Calculated properties

| Crystal | Symmetry | System | Functional | Remark | Result | measured |
|---|---|---|---|---|---|---|
| Re1 S5 Te1 W2 | Cm | - | r2SCAN+D3(BJ) | - | volume 19.3 A^3/atom | - |
| HfZrCo2Zn | C2 | - | PBEsol | - | calculated band gap 0.00 eV | - |
| CdAlAsSe | R3m | -1% biaxial strain in the (0001) plane | PBEsol | - | energy difference ΔE with respect to the unstrained lattice 1.855 meV atom⁻¹; mean in-plane stress (negative in compression) -1.171 GPa | - |
| Ge1 O4 Sn1 | I-4m2 | (001) biaxial strain, ε = +1% | PBEsol | without LO-TO splitting | highest optical phonon frequency at Γ 759 cm^-1 | - |
| TaNi2Ga | P4/mmm | - | PBEsol | - | volume 12.8 A^3/atom | TaNi2Ga (Fm-3m): volume = 13.05 Å³/atom (diffraction) |
| Nb10 Pb1 Sn1 | C2/m | under uniaxial strain of -2.25% in the [100] direction, other dimensions fixed | PET-OMAD-S (machine-learned potential) | - | energy difference ΔE with respect to the unstrained lattice 6.849 meV atom⁻¹; σ$_{uniaxial}$ (tensile > 0) -5.437 GPa | - |
| Ge1 Si2 | Imma | (001) biaxial strain, ε = -2% | PBEsol | - | first-shell Si bond distance (max.) 2.379 Å; strain along the (001) plane normal 1.545 % | - |
| Al4 Ga1 N5 | R3m | - | WC | doubtful: it includes the strain energy of another functional's geometry | formation enthalpy -1.45 eV atom⁻¹ | - |
| Cu2 La1 O4 Y1 | P-3m1 | - | MN12-SX | - | calculated smallest direct gap 3.938 eV | - |
| Ag1 Cu2 Fr1 Se2 | C2/m | (010) biaxial strain, ε = -2% | r2SCAN+D3(BJ) | - | volume 30.2 A^3/atom | - |
| GeSi7 | P-4m2 | +4.5% biaxial strain in the (001) plane | Tersoff (force field) | - | energy difference ΔE with respect to the unstrained lattice 34.31 meV atom⁻¹; mean in-plane stress (negative in compression) 5.802 GPa | - |
| Ge1 Si4 Sn1 | P3m1 | [0001] axis strained uniaxially by -0.8% | PBEsol | - | volume 22.5 A^3/atom | - |
| MnNbAl | P63/mmc | - | r²SCAN | - | calculated band gap 0.00 eV | - |
| IrPd2Al4 | Cmmm | - | vdW-DF3-opt1 | - | average DOS within approximately ±0.2 eV of the Fermi level 0.291 states/eV per atom | - |
| MoSi2-type Cr$_{2}$Al | - | [100] axis strained uniaxially by +2% | r²SCAN | - | c lattice constant 8.581 Å; density 5.817 g/cm³; mean NN distance 2.453 Å; shortest Cr nearest-neighbour distance 2.369 Å; first-shell Cr bond distance (max.) 2.369 Å; average transverse strain -0.543 % | unstrained Cr2Al (C11, I4/mmm): a = 3, c = 8.63 Å; unstrained Cr2Al (I4/mmm): density = 5.633 g/cm³ (X-ray) |
| Nb1 Ta2 W3 | P4/mmm | - | r²SCAN | - | average DOS within approximately ±0.2 eV of the Fermi level 0.736 states/eV per atom; Drude plasma energy ħω_p averaged over directions 7.773 eV; in-plane Drude plasma frequency 7.966 eV; intraband plasma frequency ω$_{p}$ (E ∥ c) 7.372 eV; ρ$_{0λ}$ averaged over transport directions 6.595 10⁻¹⁶ Ω m²; basal-plane resistivity scaling figure of merit (ρ$_{0λ}$) 6.315 10⁻¹⁶ Ω m² | - |
| Ba1 Cu1 Ni1 | P-6m2 | - | HSE06 | - | calculated band gap 0.00 eV | - |
| Ca1 I4 Li2 | Cmmm | - | r²SCAN | - | hole effective mass (harmonic mean over directions) 0.738 m_0 | - |
| Cl2 Hg2 P1 | C2/m | - | HSE06 | - | calculated band gap 2.52 eV | - |
| Al4 As4 In1 P1 | R3m | under uniaxial strain of +1.5% in the [0001] direction, other dimensions fixed | PBEsol | without LO-TO splitting | highest optical phonon frequency at Γ 418 cm^-1 | - |
| Nb1 P2 Ta1 | Pmm2 | (010) biaxial strain, ε = -1.5% | PET-OMat-S (machine-learned potential) | - | volume 15.8 A^3/atom | - |
| Ti$_{3}$C$_{2}$Sn MAX phase | - | - | HISS | - | average DOS within approximately ±0.4 eV of the Fermi level 0.241 states/eV per atom | - |
| Ag1 B2 Cu1 S2 Se2 | C2 | (010) biaxial strain, ε = -0.8% | HSE06+BSE | - | 589 nm refractive index with excitonic contributions included 3.079 | - |
| Cs1 I5 Rb4 | Immm | - | PBEsol | - | formation enthalpy -1.66 eV atom⁻¹ | - |